Task: estimate the PBEsol result for Sc2CoSi2 (space group C2/m, no. 12).
Answer: V/N 16 A^3/atom

Q: What does PBEsol give for LiYPo2 (space group R-3m, no. 166)?
A: The V/N is 30 A^3/atom.

Task: estimate the PBEsol result for K6AsBi (space group P-6m2, no. 187).
Answer: V/N 40 A^3/atom

Q: What does r²SCAN give for Sn3Si2CGe4 (space group C2)?
A: The V/N is 22 A^3/atom.

Task: estimate the SevenNet-l3i5 (machine-learned potential) result for Au6Ag5Sn (space group C2/m).
Answer: V/N 18 A^3/atom

Task: estimate the r²SCAN result for Na4GaI5 (space group C2/m, no. 12).
Answer: V/N 34 A^3/atom

Task: estimate the PET-OMat-S (machine-learned potential) result for Sc4Au3Cu (space group P4/mmm, no. 123).
Answer: V/N 19 A^3/atom

Q: What does MACE-MPA-0 (machine-learned potential) give for SmCoGe (space group Pnma, no. 62)?
A: The V/N is 18 A^3/atom.

Q: What does PBEsol give for Hf2N2Se (space group P-3m1)?
A: The V/N is 15 A^3/atom.

Task: estimate the AM05 result for Sr2Zn3Al (space group P-6m2).
Answer: V/N 24 A^3/atom

Task: estimate the PBEsol result for WAl3 (space group Fmmm).
Answer: V/N 15 A^3/atom

Q: What does PBEsol give for β-Sr2GeN2?
A: The V/N is 18 A^3/atom.
In experiments on Sr2GeN2 (P42/mbc), the volume is 18.74 Å³/atom (diffraction).

Q: What does r²SCAN give for Cs2PdSb2 (space group Cmcm)?
A: The V/N is 40 A^3/atom.

Task: estimate the PBEsol result for B27 iron monoboride.
Answer: V/N 8 A^3/atom
As measured, it has a volume of 8.23 Å³/atom (300 K, diffraction).

Task: estimate the PBEsol result for Fe2IrRh3Pt3 (space group Cm, no. 8) (remark: not the ground state).
Answer: V/N 14 A^3/atom

Q: What does PBEsol give for ordered Al1.5Ga0.5Ge2O7 (space group P1, no. 1)?
A: The V/N is 12 A^3/atom.

Task: estimate the r²SCAN result for Cr4AgZnTe5Se3 (space group Cm).
Answer: V/N 25 A^3/atom

Q: What does OFR2 give for CuNiAl3 (space group Cmcm, no. 63)?
A: The V/N is 13 A^3/atom.

Q: What does r²SCAN give for BaBiS2F (space group P4/nmm, no. 129)?
A: The V/N is 25 A^3/atom.

Q: What does PBEsol give for Fe3Co3Ni (space group Fmm2, no. 42)?
A: The V/N is 11 A^3/atom.

Task: estimate the r2SCAN-L result for Sr4Ru2CoNiSi4 (space group I-42m, no. 121).
Answer: V/N 24 A^3/atom

Q: What does HSE06 give for SrCaMg4As2P2 (space group Cmmm)?
A: The V/N is 23 A^3/atom.

Q: What does PET-OMat-S (machine-learned potential) give for IrCo4Al5 (space group P4/mmm, no. 123)?
A: The V/N is 12 A^3/atom.

Q: What does PET-OMAD-S (machine-learned potential) give for RbNbCl6 (space group R-3, no. 148)?
A: The V/N is 28 A^3/atom.

Q: What does r²SCAN give for ZnSiAsP (space group I212121, no. 24)?
A: The V/N is 20 A^3/atom.

Task: estimate the HSEsol result for Ga4P3Bi (space group P-43m, no. 215).
Answer: V/N 22 A^3/atom

Q: What does MS0 give for SrZnCl4 (space group I41/a, no. 88)?
A: The V/N is 26 A^3/atom.

Q: What does r²SCAN give for Pt4AuZn3 (space group Fmmm)?
A: The V/N is 15 A^3/atom.

Task: estimate the SevenNet-0 (machine-learned potential) result for HfWPd2Si2 (space group Pmn21, no. 31).
Answer: V/N 15 A^3/atom

Task: estimate the SevenNet-l3i5 (machine-learned potential) result for ScMnSi (space group P4/nmm, no. 129).
Answer: V/N 16 A^3/atom

Q: What does MACE-MPA-0 (machine-learned potential) give for Ca3Cu2Al7 (space group C2/m, no. 12)?
A: The V/N is 19 A^3/atom.

Task: estimate the r²SCAN result for Ti4VAl (space group Amm2, no. 38).
Answer: V/N 16 A^3/atom